Simulation summary

Nb₂ZrN₃ (space group P3̄m1, trigonal), pressurized to 4 GPa by DFT (PBEsol) -> average volume per atom 10.7 Å^3/atom
hcp hafnium (space group P6₃/mmc, hexagonal) by MS2 -> average volume per atom 21.6 Å^3/atom; vs experiment: volume 22.38 Å³/atom (diffraction)
AlGa₆P₃As₄ (space group R3m, rhombohedral), uniaxially strained by -3% along [112̄0] by DFT (PBEsol) -> average volume per atom 21.2 Å^3/atom
rutile (titanium dioxide) by DFT (PBE) -> average volume per atom 10.7 Å^3/atom; vs experiment: volume 10.40 Å³/atom (diffraction)
gold (space group Fm3̄m, cubic) by revPBE -> average volume per atom 18.6 Å^3/atom; vs experiment: volume 16.96 Å³/atom (diffraction)
cubic gallium arsenide by DFT (PBE) -> average volume per atom 23.7 Å^3/atom; vs experiment: volume 22.59 Å³/atom (diffraction)
Pb₆SSe₂Te₃ (space group C2/m, monoclinic) by PET-OMAD-S (machine-learned potential) -> average volume per atom 30.4 Å^3/atom
Fe₂OSe (space group P4/mmm, tetragonal) by rVV10 (remark: not the ground state) -> average volume per atom 14.0 Å^3/atom
AlGa₂N₃ (space group P3̄m1, trigonal) by DFT (PBE) -> average volume per atom 9.3 Å^3/atom
FeK₂Te₂O₆ (space group C2/m, monoclinic) by PBE+U -> average volume per atom 17.7 Å^3/atom
In (space group I4/mmm) by optB86b-vdW -> average volume per atom 26.5 Å^3/atom; vs experiment: volume 26.14 Å³/atom (diffraction)
As₃Se₂S (space group P3̄m1, trigonal), pressurized to 10 GPa by PET-OMat-S (machine-learned potential) -> average volume per atom 18.5 Å^3/atom